Simulation summary

We ran PBEsol+SOC on Ti5Co (#123) and found that its total magnetic moment per atom is 0.03 μB/atom.

When L12 MnPt3 is calculated with OFR2, the total magnetic moment per atom is 1.06 μB/atom. When it is measured, the net moment is 1.01 μB/atom (give or take 0.08, on a bulk sample).

When FeRu2Al (R-3m) is calculated with PBEsol, the total magnetic moment per atom is 0.00 μB/atom.

When hexagonal MnCoGe (P63/mmc) is calculated with PBEsol+SOC, the total magnetic moment per atom is 1.08 μB/atom. Experimentally, it has a net moment of 0.927 μB/atom.

We ran PBEsol+U on BaSrCrTaO6 (#216) (at 4 GPa) (remark: not the ground state) and found that its total magnetic moment per atom is 0.30 μB/atom.

We ran PBEsol on MnCoNiMg (#216) and found that its total magnetic moment per atom is 1.01 μB/atom.

When Rh2FeGa (P4/mmm) is calculated with r²SCAN+rVV10, the total magnetic moment per atom is 1.08 μB/atom.

When Fe3Ge (Pm-3n) is calculated with PBEsol+SOC, the total magnetic moment per atom is 1.78 μB/atom. As measured, Fe3Ge (hexagonal D0_19 (ε), P63/mmc) has a saturation moment per atom of 1.65 μB (0 K).

We ran r²SCAN+SOC on MnSe (#166) and found that its total magnetic moment per atom is 0.00 μB/atom.

When VNb2Pt (#131) is calculated with MS1, the total magnetic moment per atom is 0.20 μB/atom.

We ran PBEsol on BaCaFe (#11) and found that its total magnetic moment per atom is 0.68 μB/atom.

When RbMoSO6 (#149) is calculated with LDA+SOC, the total magnetic moment per atom is 0.01 μB/atom.

When CoCu2In2 (#156) (at 4 GPa) is calculated with LDA (remark: doubtful), the total magnetic moment per atom is 0.00 μB/atom.

When RbCrF6 (R-3) (-3.6% biaxial strain in the (0001) plane) is calculated with PBEsol, the total magnetic moment per atom is 0.12 μB/atom.

When LiMn3S4F2 (#164) (+2% uniaxial strain along [11-20]) is calculated with MS-B86bl, the total magnetic moment per atom is 1.20 μB/atom.

When D03 Fe3Ga (#225) is calculated with r²SCAN+SOC, the total magnetic moment per atom is 1.92 μB/atom.

We ran AM05 on Mn2Fe3 (#69) and found that its total magnetic moment per atom is 1.62 μB/atom.

We ran HSE06 on BaMnWO6 (P312) (+2% uniaxial strain along [11-20]) and found that its total magnetic moment per atom is 0.33 μB/atom.

We ran HISS on LaNiO4 (#2) (-2% uniaxial strain along [001]) and found that its total magnetic moment per atom is 0.17 μB/atom.

When Co2RhAl3 (#123) is calculated with HSE06, the total magnetic moment per atom is 0.16 μB/atom.

When MgZrCo4 (#216) is calculated with r2SCAN, the total magnetic moment per atom is 0.88 μB/atom.

We ran PBEsol+SOC on hcp Co (#194) and found that its total magnetic moment per atom is 1.58 μB/atom. Experiment gives it a saturation moment per atom of 1.72 μB (bulk).

When RuAg4 (R-3m) (on the lattice of RuPt4) is calculated with r2SCAN (remark: doubtful), the total magnetic moment per atom is 0.26 μB/atom.

We ran LDA on CrNi2Pd (P4/mmm) and found that its total magnetic moment per atom is 0.56 μB/atom.

We ran PBEsol+SOC on stannite Cu2CoGeSe4 and found that its total magnetic moment per atom is 0.00 μB/atom.

We ran LDA on Ba2LaRuO6 (#148) (remark: not the ground state) and found that its total magnetic moment per atom is 0.29 μB/atom.

We ran rVV10 on Co2CuSn (#123) and found that its total magnetic moment per atom is 0.30 μB/atom.

When Mo4Se3 (#166) (on the lattice of Bi4Se3) is calculated with r²SCAN+rVV10, the total magnetic moment per atom is 0.86 μB/atom.

When SrMnRhAs2 (F222) is calculated with HSE06 (remark: doubtful: it relaxed to a cell whose proportions differ from the given one's by over 8%), the total magnetic moment per atom is 0.00 μB/atom.

When L12 Pt3Ni is calculated with LDA (remark: doubtful), the total magnetic moment per atom is 0.29 μB/atom.

We ran r²SCAN+SOC on L10 MnPd (P4/mmm) (+2% uniaxial strain along [001]) and found that its total magnetic moment per atom is 0.00 μB/atom.

We ran r2SCAN on MnAl2 (P4/mmm) and found that its total magnetic moment per atom is 0.62 μB/atom.